First-principles data

As (space group P-3m1) was studied in r2SCAN+rVV10, where its density equals 4.93 g/cm³, its cohesive energy equals 3.06 eV/atom and its states at Fermi level equals 0.107 per eV per atom. Measurements on As (R-3m) find a cohesive energy of 302 kJ/mol (atomisation energy). Measurements on As (trigonal, R-3m) find a density of 5.7 g/cm³ (298 K).

Within r2SCAN+rVV10, Mg2P4SiSn (space group P1) is found to have a bulk modulus of 71 GPa.

AsHfO8Re (001) (space group P2_1/m) was studied in r2SCAN+rVV10, where its surface energy equals 0.14 J/m2.

CdO6PbTe (0001) (space group P-31c) (another cut) was studied in r2SCAN+rVV10 (remark: may be polar), where its surface energy equals 1.41 J/m2.

Within r2SCAN, Nb2Se (space group C2/m) is found to have a bulk modulus of 104 GPa.

MAX-phase CGeTi2 was studied in r2SCAN, where its density equals 5.63 g/cm³, its energy above competing phases equals -3 meV/atom, its cohesive energy equals 6.10 eV/atom and its states at Fermi level equals 0.39 per eV per atom. Experiment gives it a density of 5.68 g/cm³ (theoretical density from lattice parameters).

O7Si4Te (space group P-3) was studied in r2SCAN, where its volume equals 20.4 Å³/atom.

Sc2Se2Te (space group Fddd) was studied in r2SCAN+rVV10, where its shear modulus equals 32 GPa and its Young's modulus equals 79 GPa.

HLaRuSi (space group P4/nmm) was studied in r2SCAN, where its formation energy equals -0.86 eV/atom.

Co6Sn7Ti7 (space group R3) was studied in r2SCAN, where its volume equals 18.1 Å³/atom.

NbSi2Ta3 (space group Fmm2) was studied in r2SCAN, where its shear modulus equals 120 GPa and its Young's modulus equals 306 GPa.

LiNO3 (space group R-3c) was studied in r2SCAN, where its density equals 2.42 g/cm³, its energy above competing phases equals -268 meV/atom and its cohesive energy equals 4.01 eV/atom. In experiments on it, the density is 2310 kg/m³ (solid near melting temperature).

Within r2SCAN, Co3GeSi5 (space group P3m1) is found to have a volume of 12.8 Å³/atom.

Na2O9Ti4 (space group P-3c1) was studied in r2SCAN+rVV10, where its volume equals 10.8 Å³/atom.

Within r2SCAN, α-V2O5 (space group Pmmn) is found to have an electronic permittivity by r2SCAN of 5.15. Experiment gives V2O5 (Pmmn) an electronic permittivity of 4.

Cd2GeTe4 (100) (space group I-4) was studied in r2SCAN, where its surface energy equals 0.31 J/m2.

Within HSE06, CsSi (space group I-42m) is found to have a theoretical band gap of 1.80 eV.

Within HSE06, Cl4GdNa (space group P-1) is found to have a theoretical least direct gap of 5.72 eV.

Al2Cu2Ge (space group P-3m1) was studied in r2SCAN, where its density equals 5.56 g/cm³, its energy above competing phases equals 226 meV/atom, its cohesive energy equals 3.74 eV/atom and its states at Fermi level equals 0.35 per eV per atom.

Within r2SCAN, BLaN2 (space group Pnma) is found to have a volume of 12.6 Å³/atom. Experimentally, BLaN2 (P-1) has a volume of 12.64 Å³/atom (diffraction).

Within r2SCAN, Ni2Ga2Sb (space group P3m1) is found to have a bulk modulus of 117 GPa.

Within an optimally tuned hybrid (PBE-based), NbO4Tl3 (space group Pmn2_1) is found to have a tuned share of exact exchange at short range of 19.9 % and a spread of the Wannier function that it's tuned on of 3.51 Å².

Within r2SCAN+rVV10, CsGa2Te4Y3 (space group P2/m) is found to have a density of 4.84 g/cm³, an energy above competing phases of 149 meV/atom, a cohesive energy of 4.24 eV/atom and a states at Fermi level of 0.27 per eV per atom.

Within HSE06, NaBaLaSiO5 (space group Ima2) is found to have a theoretical band gap of 5.64 eV.

TlSi15As (space group P3m1) was studied in r2SCAN, where its density equals 3.19 g/cm³, its energy above competing phases equals 41 meV/atom, its cohesive energy equals 4.38 eV/atom and its states at Fermi level equals 0.05 per eV per atom.

Within r2SCAN, O2SY2 (space group P6_3/mmc) is found to have a shear modulus of 68 GPa and a Young's modulus of 174 GPa.

Within r2SCAN, Mn4Se8Sn (space group F-43m) is found to have a net magnetic moment of 1.20 μB/atom.

Within r2SCAN, LiNa14 (001) (space group I4/m) is found to have a surface energy of 0.23 J/m2.

Within r2SCAN, LiTi5N6 (space group C2/m) is found to have a volume of 9.3 Å³/atom.

Within r2SCAN, against HSE06's band edges, the H_i defect in O7SrTi3 (space group P2_1/m) is found to have a defect's donor level, below the conduction-band bottom of 0.77 eV, a defect's deepest level, from the nearer band edge of 0.77 eV and a formation energy of interstitial H⁺ at the valence-band top, from H2 gas of -2.29 eV.

Within r2SCAN, O6Sr2TaTl (space group P2_1/c) is found to have a formation energy of -2.68 eV/atom.

Within r2SCAN (on a learned potential's structures, which DFT didn't relax again where its forces were small, with any size correction from that potential's own relaxations), La2O9Ti3 (space group Cm) (ion: Cu, by: interstitial, directions: 1) (remark: here with no correction for the supercell's size) is found to have a migration barrier for interstitial Cu along the easiest path of 4.47 eV.